Calculated properties

Formula & Space group & Case & lab value & Method & Remark & Result \\
\hline
YTa2Ga4 & I4/mmm, No. 139 & - & - & the Boltzmann equation for a metal (on r2SCAN's electron-phonon coupling, with PBEsol's spin-orbit correction) & - & mean free path of electrons at 300 K in r2SCAN, with any correction for spin-orbit coupling 6.5 nm; phonon-limited resistivity at 300 K 35.39 μΩ cm; resistivity at 300 K of a square wire 8 nm wide in r2SCAN, with any correction for spin-orbit coupling 41.0 μΩ cm; Drude lifetime of the electrons at 300 K in r2SCAN, with any correction for spin-orbit coupling 11.4 fs; ratio of the highest to the lowest resistivity by direction in r2SCAN, with any correction for spin-orbit coupling 1.50; phonon-limited resistivity at 300 K along the best direction in r2SCAN, with any correction for spin-orbit coupling 27.55 μΩ cm \\
NbCuSi & Pnma & spin-orbit: if heavy & - & isotropic Eliashberg theory in r2SCAN & - & superconducting temperature by isotropic Eliashberg theory in r2SCAN, with any correction for spin-orbit coupling 0.0 K \\
MgGa2SnN4 & Pmn21, No. 31 & - & - & evGW0 from r2SCAN & - & least direct gap by evGW0 2.96 eV \\
RbBiSiS4 & P21/c, No. 14 & - & - & HSE06 & - & computed least direct gap 2.95 eV \\
nitrosyl chloride & P21/c, No. 14 & - & - & HSE06 & - & computed band gap 2.74 eV \\
Cr3AlC2 MAX phase & - & - & - & PBEsol & - & formation energy -0.13 eV/atom \\
LaMnPN & P4/nmm & - & - & r2SCAN & - & density 5.20 g/cm³; energy above competing phases 315 meV/atom; cohesive energy 4.78 eV/atom; states at Fermi level 0.66 per eV per atom \\
CBTS & P3121, No. 152 & - & band gap = 1.88 eV (UV-vis diffuse reflectance) & HSE06 & - & computed least direct gap 1.65 eV; computed band gap with spin-orbit coupling 1.63 eV \\
PbY2Si2Se8 & Cc & (31-1) surface & - & r2SCAN+rVV10 & - & surface energy 0.40 J/m2 \\
CaLaMgTaO6 & P21 & - & - & r2SCANh & - & electronic permittivity 3.95; lowest optical vibration at Γ 87 cm⁻¹; highest vibration at Γ, with the longitudinal shift 807 cm⁻¹ \\
platinum silicide & P212121, No. 19 & - & PtSi (Pnma): volume = 14.95 Å³/atom (diffraction) & r2SCAN & - & volume 15.1 Å³/atom \\
CrGeO4 & I41md, No. 109 & - & - & r2SCAN+U, at 300 K with vibrations & - & volume at 300 K with vibrations by r2SCAN+U 9.49 Å³ per atom \\
TlPr3O6(110) & Cmc21, No. 36 & - & - & r2SCAN & - & surface energy 0.95 J/m2 \\
CaPd6Sb4 & P-6m2, No. 187 & - & - & Meep, on r2SCAN & - & wire-grid extinction ratio at 365 nm 22.1 dB; wire-grid transmittance at 365 nm 65 % \\
Sn2IF3 & C2221, No. 20 & - & - & HSE06 & - & computed band gap 3.39 eV \\
Ta3Cr8Al(10-13) & P3m1, No. 156 & non-spin-polarized & - & r2SCAN & - & surface energy 3.27 J/m2 \\
Ge2Se3 & P-31m, No. 162 & reaction: release_Se & - & the RPA on a reaction (on r2SCAN's orbitals, with some energies from vdW-DF-cx) & from its rivals & energy to give off solid Se by the RPA 0.73 eV per Se atom \\
Sr3Ag4Ga4 & Immm, No. 71 & - & - & Meep, on r2SCAN & - & wire-grid extinction ratio at 365 nm 19.7 dB; wire-grid transmittance at 365 nm 64 % \\
Ca3Ga3N5 & P-1 & - & - & r2SCAN & - & lattice thermal conductivity in its best direction at 300 K by the Boltzmann equation in r2SCAN 4.58 W/(m K) \\
Cu3Ga3SnSe8(101) & P-4, No. 81 & - & - & r2SCAN & may be polar & surface energy 0.46 J/m2 \\
CdInAsS & R3m, No. 160 & - & - & r2SCAN's bands fitted to HSE06's (with spin-orbit coupling) & - & band gap of the bands used, in HSE06 with spin-orbit coupling 0.88 eV \\
Sr2Cu2ThSe5 & C2/m, No. 12 & - & - & strained cells' levels (r2SCAN, without spin-orbit coupling) & - & holes' deformation potential 1.0 eV \\
MgHgSi2As4 & I-4, No. 82 & - & - & Boltzmann equation in r2SCAN & - & share of the lattice thermal conductivity that is tunnelling between modes at 300 K by the Boltzmann equation in r2SCAN 2.47 %; ratio of the best direction's lattice thermal conductivity to the worst's at 300 K by the Boltzmann equation in r2SCAN 1.25; lattice thermal conductivity in its worst direction at 300 K by the Boltzmann equation in r2SCAN 3.07 W/(m K); mean width of the phonons, as a share of their frequency, at 300 K by the Boltzmann equation in r2SCAN 1.38 %; mean lattice thermal conductivity at 300 K by the Boltzmann equation in r2SCAN 3.59 W/(m K); mean lattice thermal conductivity in r2SCAN at 300 K in grains of 50 nm 1.7 W/(m K) \\
CaGeSe2 & Pm & - & - & PBEsol, Reuss's bound at 300 K & - & Reuss bulk modulus at 300 K by PBEsol 41.3 GPa \\
In2Te & P-3m1, No. 164 & - & In2Te (phase not stated): formation enthalpy = -0.275 eV/atom (298 K) & r2SCAN+rVV10 & - & formation energy -0.27 eV/atom \\
stannite CuZn2InS4 & - & - & - & full matrix elements in PBEsol, on HSE06's bands & - & electron mobility from full matrix elements 640 cm²/(V s) \\
BiGeTe3 & R-3, No. 148 & - & - & r2SCAN+rVV10 with the gap of HSE06, with independent particles & - & film's extinction coefficient k at 633 nm 1.13; film's refractive index n at 633 nm 5.07 \\
Zn4Ta2O9 & P-3c1, No. 165 & - & - & r2SCAN & - & density 7.77 g/cm³; energy above competing phases 31 meV/atom; cohesive energy 5.46 eV/atom \\
Ca3MoO6 & R-3, No. 148 & - & - & r2SCANh & - & computed least direct gap 3.84 eV; computed band gap with spin-orbit coupling 3.83 eV; density 3.78 g/cm³; energy above competing phases 2 meV/atom \\
Th2Mo2C3(20-1) & C2/m, No. 12 & - & - & r2SCAN & - & surface energy 1.99 J/m2 \\
CuScS2 & P3m1, No. 156 & - & volume = 18.40 Å³/atom (diffraction) & r2SCAN & - & volume 18.1 Å³/atom \\
HoZnAsO & P4/nmm & - & - & r2SCAN+rVV10 & 4f moments left out & net magnetic moment 0.00 μB/atom \\